First-principles data

According to HSE06, SnNi2Sb (R-3m, No. 166) (remark: doubtful: it relaxed to a cell whose proportions differ from the given one's by over 8%) has a volume of 17.3 Å³/atom. As measured, unstrained ZrS (P4/nmm) has a volume of 19.88 Å³/atom (diffraction). According to PBEsol, ZrS (P4/nmm) (+1.6% biaxial strain in the (110) plane) has a volume of 17.8 Å³/atom. According to r²SCAN+SOC, Zr2AgAl (P4/mmm) has a volume of 19.4 Å³/atom. According to LDA, Ni2LaMgSb2 (P-3m1, No. 164) has a volume of 19.2 Å³/atom. At the PBEsol level, Sr2GeO4 (I4/mmm) (+0.5% biaxial strain in the (001) plane) shows a volume of 13.0 Å³/atom. Experimentally, FeB (Pnma) has a volume of 8.23 Å³/atom (300 K, diffraction). According to HSE06, FeB (Cmcm) (remark: doubtful) has a volume of 8.5 Å³/atom. At the HSE06 level, AlFrO2 (Fd-3m, No. 227) shows a volume of 17.2 Å³/atom. According to BEEF-vdW, tau-manganese aluminum (P4/mmm, No. 123) (uniaxial strain ε = -1% along [100]) has a volume of 13.2 Å³/atom. According to SOGGA, RbMgAuTe2 (Cmme) has a volume of 32.2 Å³/atom. According to r²SCAN, Pt4VMnMo2 (Cmmm, No. 65) (remark: doubtful) has a volume of 14.8 Å³/atom. At the HSE06 level, CuPS3 (P4_2/mnm, No. 136) (at 8 GPa) shows a volume of 17.7 Å³/atom. According to r²SCAN, NiRhY2 (P4/mmm, No. 123) has a volume of 19.6 Å³/atom. According to PET-OMat-S (machine-learned potential), InIrZrMg (F-43m, No. 216) (uniaxial strain ε = +3% along [110]) has a volume of 18.4 Å³/atom. At the PBEsol level, germanium carbide (P-6m2, No. 187) shows a volume of 11.0 Å³/atom. According to r²SCAN, ordered Sn0.5Ge0.4Si0.1 (Imm2, No. 44) (at 4 GPa) has a volume of 26.7 Å³/atom. At the PBEsol level, PdRaI6 (R-3m, No. 166) shows a volume of 37.1 Å³/atom. At the HSE06 level, AlBNSb (Pmm2, No. 25) shows a volume of 14.3 Å³/atom. According to LAK, AlBN2 (P-4m2, No. 115) (at 2.5 GPa) has a volume of 8.0 Å³/atom. According to PET-OMAD-S (machine-learned potential), Y4Si2N (I4/mmm, No. 139) has a volume of 21.9 Å³/atom. At the PET-MAD-S 1.6 (machine-learned potential) level, Ta5NbN6 (Imm2) shows a volume of 11.4 Å³/atom. At the r²SCAN level, Al3PSb2 (P3m1, No. 156) (uniaxial strain ε = +0.8% along [0001]) shows a volume of 26.5 Å³/atom. According to r²SCAN+D4, CsBrF2 (Pnnm, No. 58) (at 2 GPa) has a volume of 23.4 Å³/atom. According to HSE06, ZnAg2SiS2Se2 (C2, No. 5) has a volume of 22.6 Å³/atom. At the PET-OMat-S (machine-learned potential) level, TiIr4Al3 (I4/mmm) shows a volume of 14.2 Å³/atom. According to r²SCAN, Cu4Ca4SbAs3 (I4mm, No. 107) (at 5 GPa) has a volume of 19.0 Å³/atom. According to r²SCAN, TaNb2Ag6In3 (Cmmm) has a volume of 18.5 Å³/atom. Measurements on BaF2 (Fm-3m) find a volume of 19.86 Å³/atom (diffraction). According to r²SCAN, PbCl2-type barium difluoride has a volume of 17.8 Å³/atom. According to BEEF-vdW, ZrHfCSb (P6_3mc, No. 186) has a volume of 17.8 Å³/atom. According to MACE-MPA-0+D3(BJ) (machine-learned potential), Ga2S5 (C2/m, No. 12) has a volume of 21.6 Å³/atom. According to HISS, Pd3Na2O4 (Immm, No. 71) has a volume of 12.1 Å³/atom. According to PET-OMat-S (machine-learned potential), SnSrAs (Cmcm, No. 63) has a volume of 29.5 Å³/atom. According to HSE06, ordered Rb0.5Cs2.5P (P3m1, No. 156) has a volume of 45.9 Å³/atom.